Calculated properties

## Pd2MnSn [Fm-3m]
PBEsol results
E_f: -0.4 eV atom⁻¹

## bcc sodium
r2SCANh results
V/N: 38 Å^3/atom
experiment: volume = 39.49 Å³/atom (293 K, diffraction)

## β-silver iodide [P6_3mc, no. 186]
vdW-DF2 results
V/N: 40 Å^3/atom
experiment: volume = 34.03 Å³/atom (diffraction)

## δ-aluminium oxyhydroxide [Pmn2_1, no. 31]
revPBE+D3 results
elastic stiffness coefficient c33: 350 GPa
elastic stiffness coefficient c44: 175 GPa
elastic stiffness coefficient c66: 127 GPa

## phenacite-type germanium nitride
AM05 results
V/N: 12 Å^3/atom

## defect chalcopyrite CdGa2S4 [I-4]
r2SCAN0 results
a-axis lattice constant: 5.589 Å
c-axis lattice parameter: 10.172 Å
experiment: a = 5.553, c = 10.172 Å

## monoclinic GdK3F6 [P2_1/c, no. 14]
optB86b-vdW results
V/N: 19 Å^3/atom

## Co2MnSn [Fm-3m]
vdW-DF2 results
a-axis lattice constant: 6.134 Å
experiment: a = 5.987 Å (polycrystal, X-ray diffraction)